Formula	Space group	measured	Method	Result
lithium perchlorate	Pnma	a = 8.657, b = 6.913, c = 4.832 Å (diffraction, on the paper's own axes)	r²SCAN	length of lattice vector a 8.653 Å; lattice constant b 6.776 Å; lattice parameter c 4.826 Å
zinc-blende boron monophosphide	-	band gap = 2.02 eV (zinc blende, single crystal, 298 K, indirect, photo-emf at Au contact)	rev-vdW-DF2	theoretical energy gap 1.28 eV
monoclinic potassium chlorate(V)	P2₁/m	band gap = 8.0 eV (reflection and photoemission yield spectra)	revTPSS	theoretical energy gap 5.74 eV
Rb₃Sb₂Br₉	P3̄m1	-	vdW-DF-cx	formation energy -1.16 eV/atom